Calculated properties

K2Li4AsSb (Pmm2) was studied in HSE06, where its average volume per atom equals 25.4 Å³/atom.
Mg3SnS4 (No. 123) was studied in PET-OMat-S (machine-learned potential), where its average volume per atom equals 20.0 Å³/atom.
Within PBEsol, TiPd2 (I4/mmm) (+1% uniaxial strain along [100]) is found to have an average volume per atom of 14.8 Å³/atom.
LaLuNb2O8 (No. 8) (-2% equibiaxial strain in (001)) was studied in PET-MAD-S 1.6 (machine-learned potential), where its average volume per atom equals 12.9 Å³/atom.
Within PET-OMat-S (machine-learned potential), Cu2InGaTe4 (I-4) is found to have an average volume per atom of 29.7 Å³/atom.
Within SevenNet-l3i5 (machine-learned potential), La2Co4SiGe3 (Amm2) is found to have an average volume per atom of 17.0 Å³/atom.
Mg2Cu2SnSb (No. 115) was studied in PET-OMAD-S (machine-learned potential), where its average volume per atom equals 19.4 Å³/atom.
AuCuAl2Se4 (No. 82) was studied in HSE06, where its average volume per atom equals 23.1 Å³/atom.
Within MACE-MPA-0 (machine-learned potential), MoMn2Al (No. 225) (-4.5% equibiaxial strain in (001)) is found to have an average volume per atom of 12.5 Å³/atom.
FeGa (No. 63) was studied in r2SCAN+rVV10 (remark: not the ground state), where its average volume per atom equals 13.1 Å³/atom. Experiment gives FeGa (R-3m) a volume of 13.33 Å³/atom (diffraction).
Ca4Pt (No. 221) was studied in r2SCAN, where its average volume per atom equals 36.3 Å³/atom.
BClBrI (No. 11) (at 3 GPa) was studied in HSE06+D3, where its average volume per atom equals 26.9 Å³/atom.
N (Immm) (at 3 GPa) was studied in MACE-MPA-0+D3(BJ) (machine-learned potential) (remark: doubtful: it relaxed to a cell whose proportions differ from the given one's by over 8%), where its average volume per atom equals 17.3 Å³/atom.
Within AM05, BaPt2Cu2 (No. 139) is found to have an average volume per atom of 19.3 Å³/atom.
Within LAK, ZrNiSn (No. 186) is found to have an average volume per atom of 19.3 Å³/atom. Measurements on ZrNiSn (F-43m) find a volume of 18.91 Å³/atom (diffraction).
Ga3AlPAs3 (No. 25) was studied in r2SCAN, where its average volume per atom equals 22.2 Å³/atom.
Within PET-OMat-S (machine-learned potential), NbWMo3 (No. 63) is found to have an average volume per atom of 16.3 Å³/atom.
Sc8Zr2ZnIn (No. 139) was studied in MACE-MPA-0 (machine-learned potential), where its average volume per atom equals 23.4 Å³/atom.
Within r2SCAN, Al3As2Sb (No. 157) is found to have an average volume per atom of 24.9 Å³/atom.
Within r2SCAN, LiMoOsIn (No. 216) is found to have an average volume per atom of 15.2 Å³/atom.
SnSi3 (Pmmn) (-4.5% uniaxial strain along [010]) was studied in PBEsol, where its average volume per atom equals 22.6 Å³/atom.
Within HISS+SOC, BaMg2AgZn (I4mm) is found to have an average volume per atom of 27.1 Å³/atom.
Within r2SCAN+D3(BJ), In4Ga2As3PSb2 (P1) is found to have an average volume per atom of 27.6 Å³/atom.
SnGeSi4 (No. 8) was studied in HSE06, where its average volume per atom equals 22.6 Å³/atom.